Computed values

- rhombohedral ZrCdAu6Se6 (space group #146): PET-MAD-S 1.6 (machine-learned potential) ΔHf -0.33 eV per atom
- B1 ZrN: DFT (PBEsol) ΔHf -1.97 eV per atom [measured: formation enthalpy -365.3 kJ/mol (298 K, NIST-JANAF thermochemical tables)]